Calculations on Nb2Cr3Mo in R-3m (+1% biaxial strain in the (0001) plane) with PBEsol yield a calculated band gap of 0.0 eV.
With PBEsol+D3(BJ), we obtain for ZnTe in P3m1 a calculated band gap of 1.3 eV. Experimentally, ZnTe (sphalerite, F-43m) has a band gap of 2.2 eV.
With HSE06, we obtain for CaPbHf₂O₆ in Imm2 a calculated band gap of 4.5 eV.
With HSE06, we obtain for InYO₂ in P6₃/mmc (at the lattice parameters of InBiO₂) a calculated band gap of 0.0 eV.
Calculations on Cd₂SrBr₆ in P-62m with LAK yield a calculated band gap of 1.8 eV.
Calculations on BiGaSb₂S₆ in R3m with M08-HX yield a calculated band gap of 3.0 eV.
Calculations on Cs2Sb2STe2Se in P1 (on the lattice of Rb2Sb2STe2Se) with HSE06 yield a calculated band gap of 1.9 eV.
Calculations on MgGeN₂ in P6₃/mmc with HSE06 yield a calculated band gap of 1.3 eV. As measured, MgGeN2 (Pna21) has a band gap of 4.28 eV (film, optical transmittance).
Calculations on Zr₂HfN in Immm (at the lattice parameters of Zr₂TiN) with HSE06 yield a calculated band gap of 0.0 eV.
Calculations on N in C2/c (ε = +2% along [001], all other strain components zero) with rev-vdW-DF2 yield a calculated band gap of 7.3 eV. As measured, N2 (Pa-3) has an optical gap of 8.5 eV (film, 6 K, VUV absorption).
With MS-PBEl, we obtain for Mn₂CoGa in F-43m (+0.8% biaxial strain parallel to (111)) a calculated band gap of 0.0 eV. Experiment gives unstrained Mn2CoGa (F-43m) a band gap of 0 eV (metallic, no gap).
Calculations on RhAsO₄ in Cmmm with MS-PBEl yield a calculated band gap of 0.0 eV.
Calculations on RhNiP in F-43m (at the lattice parameters of CuNiP) with PBEsol yield a calculated band gap of 0.0 eV.
Calculations on YSc₂AlN₄ in Cmmm (+3.6% biaxial (010) strain at constant perpendicular cell length) with HSE06 yield a calculated band gap of 1.4 eV.
With r2SCAN-L, we obtain for HfZr3In2 in P-3m1 a calculated band gap of 0.0 eV.
Calculations on NiAs-type TiAs (pressurized to 8 GPa) with r²SCAN yield a calculated band gap of 0.0 eV.
With r²SCAN, we obtain for ZrNbSb in I4/mmm (-1% biaxial strain parallel to (100)) a calculated band gap of 0.0 eV.
Calculations on LaYAg₂ in P4/mmm with HSE06 yield a calculated band gap of 0.0 eV.
With r²SCAN, we obtain for beta-Si₃N₄ in P6₃/m (strained +2.25% in shear between [0001] and [11-20]) a calculated band gap of 5.0 eV. Experimentally, unstrained Si3N4 (amorphous) has a band gap of 5.0 eV (approximate value).
Calculations on ScSeF in C2/m with rSCAN yield a calculated band gap of 2.0 eV.
Calculations on ilmenite NiTiO₃ (under uniaxial strain of +3% in the [1-100] direction) with PBEsol (remark: not the ground state) yield a calculated band gap of 0.8 eV.
Calculations on CsScGeBr₆ in P312 (pressurized to 4 GPa) with WC yield a calculated band gap of 2.2 eV.
With LDA, we obtain for Na₂BiInTe₄ in P2/m (remark: doubtful: the gap is so narrow that the bands may be crossed or inverted) a calculated band gap of 0.0 eV.
With r²SCAN, we obtain for Pb₂Zn₅S₅Te₂ in R3m (at the lattice parameters of Cd₂Zn₅S₅Te₂) a calculated band gap of 0.8 eV.